Formula, Space group, Case, Functional, Remark, Calculated band gap [eV], experiment
Hf3PbO8, Immm, "-3% biaxial strain parallel to (001), zero out-of-plane strain", HSE12, -, 4.09, -
WO3, P4/nmm, shear strain of +4.5% between the [001] and [110] directions, r²SCAN0, -, 2.79, WO3 (P21/c): band gap 2.7 eV (n-type)
GeSi8C, R3m, "+1.5% biaxial strain in the (10-10) plane, other dimensions held", LDA, -, 0.00, -
Mg3CdTe4, P-43m, -, OFR2, -, 2.17, "Mg3CdTe4 (alloy, F-43m): band gap 2.8 eV (film)"
Ti2PdNiZn2In2, P-4m2, -, HISS, -, 0.00, -
β-Sn, I41/amd, -0.8% biaxial strain in the (100) plane, HSE06, -, 0.00, "unstrained Sn (I41/amd): band gap 0 eV (a metal, no gap)"
Pb2Cd2S3Te, Cm, "+1.6% uniaxial strain along [010], other dimensions held", SCAN, "doubtful: the k-points may have missed a band edge, or a crossing of bands", 0.91, -
MgS, P42/mnm, -, DD-r²SCANH, -, 5.56, -